Computed values

We ran DFT-PBEsol on Cu2TlGaS4 (I-4) and found that its bulk modulus is 76 GPa. We ran MACE-MPA-0 (machine-learned potential) on ordered Al0.25In0.75P0.25As0.25Sb0.5 (Cm) and found that its bulk modulus is 52 GPa. When Ni2AuSn2 (P3m1) is calculated with DFT-HSE06, the bulk modulus is 132 GPa. We ran MACE-MPA-0 (machine-learned potential) on TaTiV2N4 (Pmm2) and found that its bulk modulus is 302 GPa. When SrCaCuGa (R3m) is calculated with SevenNet-l3i5 (machine-learned potential), the bulk modulus is 26 GPa. When Ta10VMo (C2/m) is calculated with DFT-PBEsol, the bulk modulus is 212 GPa. When Sc2InN (R-3m) is calculated with DFT-PBEsol, the bulk modulus is 108 GPa. When ZrHfNbN3 (P3m1) is calculated with DFT-HSE06, the bulk modulus is 295 GPa. We ran DFT-HSE06 on Y2RuSi (Amm2) and found that its bulk modulus is 90 GPa. When Ba2SnF8 (C2/m) is calculated with DFT-PBEsol, the bulk modulus is 48 GPa. We ran PET-OMat-S (machine-learned potential) on K2PdH2 (I4/mmm) and found that its bulk modulus is 18 GPa. We ran DFT-PBEsol on Hf6NiPt (Pm-3) and found that its bulk modulus is 142 GPa. When ordered Ta0.75Nb0.25W (Cmmm) is calculated with PET-MAD-S 1.6 (machine-learned potential), the bulk modulus is 178 GPa. When Fe4Ni5 (I4/mmm) is calculated with EAM (force field), the bulk modulus is 144 GPa. We ran DFT (LDA) on V (Im-3m) and found that its bulk modulus is 211 GPa. Experiment gives it a bulk modulus of 158.9 GPa (X-ray diffraction in a diamond anvil cell). We ran DFT (LDA) on KNa2Au3BiSb (R3m) and found that its bulk modulus is 35 GPa. When HfPtZn2 (F-43m) is calculated with DFT-PBEsol, the bulk modulus is 160 GPa. We ran PET-OMAD-S (machine-learned potential) on InGaPSb (P2221) and found that its bulk modulus is 56 GPa. When Nb2V2CN3 (Pm) is calculated with PET-MAD-S 1.6 (machine-learned potential), the bulk modulus is 264 GPa. We ran DFT-PBEsol on NbCd2 (P6/mmm) and found that its bulk modulus is 119 GPa. We ran DFT-PBEsol on TaNb5N6 (P-6m2) and found that its bulk modulus is 346 GPa. We ran DFT-PBEsol on LaLuCu2O2Te2 (P4mm) and found that its bulk modulus is 81 GPa. We ran PET-OMAD-S (machine-learned potential) on SbB3O6 (C2) and found that its bulk modulus is 58 GPa. When Ti2SnAsTe2 (P-4m2) is calculated with rVV10, the bulk modulus is 78 GPa. When CuAgHgSiTe4 (I-4) is calculated with DFT-PBEsol, the bulk modulus is 52 GPa. We ran DFT-PBEsol on YNiGa2Al4 (P4/mmm) and found that its bulk modulus is 100 GPa. We ran PET-MAD-S 1.6 (machine-learned potential) on SrTiV2O8 (P-3m1) and found that its bulk modulus is 77 GPa. When BaLa2TiO6 (R3) is calculated with DFT-PBEsol, the bulk modulus is 97 GPa. We ran DFT-PBEsol on CsCaCO3F (P-6m2) and found that its bulk modulus is 53 GPa. We ran DFT-PBEsol on La2AgC (R-3m) and found that its bulk modulus is 56 GPa. When La2ScAu (P4mm) is calculated with DFT-HSE06 (remark: doubtful: it relaxed to a cell whose proportions differ from the given one's by over 8%), the bulk modulus is 44 GPa. We ran BEEF-vdW on YHf2Rh3 (P4/mmm) and found that its bulk modulus is 138 GPa.